Computed values

Compound; Space group; Case; Theory; Remark; Result; experiment
tapiolite-(Mn) (MnTa2O6); -; -; r2SCAN; -; calculated least direct gap 1.70 eV; -
NdMnSi; P4/nmm, No. 129; -; r2SCAN; 4f moments left out; "largest atomic moment 3.74 μB; magnetisation 0.00 T; size of the spin polarisation at Fermi level 0.0 %; lead of parallel spins over the best other order -162 meV per magnetic atom"; NdMnSi (Pmmn): ordered moment 2.97 μB (for Mn, 2 K, neutron powder diffraction)
KCuCoS2; I-4m2, No. 119; -; r2SCAN; -; volume 19.6 Å³/atom; -
antifluorite Li2Te; Fm-3m, No. 225; partner: Li(001); r2SCAN; -; work of adhesion to Li(001) by r2SCAN 0.29 J/m²; -
MnFe6PtN2; I4/mmm; -; r2SCAN; -; "largest atomic moment 3.14 μB; magnetisation 2.13 T; size of the spin polarisation at Fermi level 61 %; lead of parallel spins over the best other order 20.7 meV per magnetic atom"; -
MnNiZn; P4mm, No. 99; -; r2SCAN; -; net moment 1.47 μB/atom; -
YMnAsO; P4/nmm, No. 129; -; r2SCAN+rVV10; -; "density 5.75 g/cm³; energy above competing phases -71 meV/atom; cohesive energy 5.61 eV/atom"; -
Mn2Ni3Ge; P4/nmm; -; r2SCAN; -; "largest atomic moment 3.79 μB; magnetisation 1.49 T; size of the spin polarisation at Fermi level 19 %; lead of parallel spins over the best other order 17 meV per magnetic atom"; -
La2Co15Br2; P-3, No. 147; -; PBE; -; energy of formation -0.25 eV/atom; -
Sr2CoO3; P42/mcm, No. 132; -; r2SCAN; -; energy of formation -2.21 eV/atom; -
B2 ScRu; Pm-3m, No. 221; -; PBEsol; -; "density 7.64 g/cm³; states at Fermi level 0.95 per eV per atom"; density 7.4 g/cm³ (B2)
MnNiAl; P4mm, No. 99; -; r2SCAN; -; "largest atomic moment 3.76 μB; magnetisation 0.00 T; size of the spin polarisation at Fermi level 0.0 %; lead of parallel spins over the best other order -80 meV per magnetic atom"; -
BaZn(CO3)2; R-3c; -; r2SCAN; -; calculated band gap 4.56 eV; -
LiCa4Sb3O; I4/mcm, No. 140; -; r2SCAN+rVV10; -; "density 4.01 g/cm³; energy above competing phases 13 meV/atom; cohesive energy 3.99 eV/atom"; -
YZnPO; P63mc, No. 186; -; HSE06; -; calculated band gap 1.76 eV; -
Li2BaCl4; I422; -; r2SCAN; the crystal is unstable; oxidation limit against Li 3.96 V; -
NdCrAsO; P4/nmm; -; r2SCAN; -; energy of formation -1.97 eV/atom; -
rock-salt MnO; Fm-3m; -; r2SCAN+U; -; "largest atomic moment 4.25 μB; magnetisation 0.00 T; lead of parallel spins over the best other order -71 meV per magnetic atom"; ordered moment 4.58 μB (for Mn)
Sr3AlO4F; I4/mcm; -; r2SCAN; -; net moment 0.00 μB/atom; -
SrGeO4H2; I-42d; -; r2SCAN; -; energy of formation -1.97 eV/atom; -
MnBiAsO; P4/nmm, No. 129; -; r2SCAN+rVV10; -; net moment 0.00 μB/atom; -
BaCoS2; Pmmn, No. 59; -; r2SCAN; -; "density 4.73 g/cm³; energy above competing phases 60 meV/atom; cohesive energy 4.58 eV/atom"; -
TiFeCo2; Fm-3m, No. 225; transition: Curie; PBE linear response, mean field; -; mean-field Curie temperature by linear response 1554 K; -
CsFe2AsS; I4mm, No. 107; -; r2SCAN; -; net moment 0.00 μB/atom; -
SrZnO2; P4/nmm; -; r2SCAN; -; volume 15.7 Å³/atom; SrZnO2 (Pnma): volume 13.90 Å³/atom (diffraction)
CsCo2S2; I4/mmm, No. 139; -; r2SCAN; the magnetic order is undecided; net moment 0.00 μB/atom; -
Sc2CBr; P63/mmc, No. 194; -; r2SCAN; -; volume 17.0 Å³/atom; -
NaMn2GaO4; I-42m, No. 121; -; r2SCAN; -; energy of formation -1.95 eV/atom; -
L10 MnPd; -; -; r2SCAN; -; volume 14.7 Å³/atom; volume 14.84 Å³/atom (diffraction)
Be2CoS3; I-4m2, No. 119; -; r2SCANh; -; calculated band gap 2.34 eV; -
NaFeO2; I-42d, No. 122; transition: Néel; r2SCAN+U fit to orders, Monte Carlo; -; Néel temperature by the fit to orders 723 K; NaFeO2 (β, orthorhombic, Pna21): Néel temperature 723 K
BaFeON; P21, No. 4; -; r2SCAN; -; "density 5.56 g/cm³; energy above competing phases 67 meV/atom; cohesive energy 4.96 eV/atom"; -